DFT results

At the r2SCAN+rVV10 level, Yb2HfZrSb2 (P-4m2) shows a volume per atom of 25.3 Å3/atom.

At the r²SCAN level, Pr2Ni3Ge5 (Ibam) shows a volume per atom of 17.3 Å3/atom.

According to GGA-PBE, La2Os (Pnnm) has a volume per atom of 33.0 Å3/atom.

According to r²SCAN, U2CoSb4 (P-4m2) has a volume per atom of 25.1 Å3/atom.

According to r²SCAN, MoAlSi (P3212) has a volume per atom of 14.2 Å3/atom.

According to r2SCAN+rVV10, gallium(I) bromide (Fm-3m) has a volume per atom of 29.7 Å3/atom.

At the r²SCAN level, RbCu4Sn2 (R-3m) shows a volume per atom of 21.6 Å3/atom.

According to r²SCAN, Li2SrCaH6 (Fm-3m) has a volume per atom of 10.2 Å3/atom.

At the r2SCAN+rVV10 level, Pb2TeI2 (P-3m1) shows a volume per atom of 39.2 Å3/atom.

According to r2SCAN+rVV10, Hg2CdCl6 (P-31m) has a volume per atom of 25.1 Å3/atom.

According to r²SCAN, NdNi2As2 (Pnma) (no spin) has a volume per atom of 17.4 Å3/atom. As measured, NdNi2As2 (P4/nmm) has a volume of 16.15 Å³/atom (diffraction).

At the r²SCAN level, Ba3Pd2Tl (P-3m1) shows a volume per atom of 31.8 Å3/atom.

At the r2SCAN+rVV10 level, CuThNS (P4/nmm) shows a volume per atom of 16.6 Å3/atom.

At the HSE06+D3 level, rhombohedral bismuth triiodide shows a volume per atom of 40.3 Å3/atom. Experimentally, it has a volume of 42.23 Å³/atom (diffraction).

According to GGA-PBE, CsRh2SbAs (I4mm) has a volume per atom of 26.6 Å3/atom.

At the r²SCAN level, TlBaBiF6 (Cmcm) shows a volume per atom of 18.3 Å3/atom.

According to r²SCAN, Mg2Zr3As5 (C2/m) has a volume per atom of 20.6 Å3/atom.

At the r2SCAN+D4 level, cubic zinc telluride shows a volume per atom of 28.2 Å3/atom. Experiment gives ZnTe (F-43m) a volume of 28.22 Å³/atom (diffraction).

At the GGA-PBE level, Ba2La4Rh11 (P-3m1) shows a volume per atom of 20.9 Å3/atom.

According to r²SCAN, Ni2IrPt2 (I4mm) has a volume per atom of 13.3 Å3/atom.

At the r²SCAN level, CsBaPd4As4 (P4/mmm) shows a volume per atom of 24.3 Å3/atom.

According to r²SCAN, cubic Sc2O3 (Ia-3) has a volume per atom of 11.9 Å3/atom. In experiments on Sc2O3 (Ia-3), the volume is 11.96 Å³/atom (diffraction).

At the r2SCAN+rVV10 level, SrPdAs (P63/mmc) shows a volume per atom of 23.4 Å3/atom.

According to r2SCAN+rVV10, Mg(NH2)2 (I-42d) has a volume per atom of 9.8 Å3/atom. In experiments on Mg(NH2)2 (I41/acd), the volume is 9.67 Å³/atom (diffraction).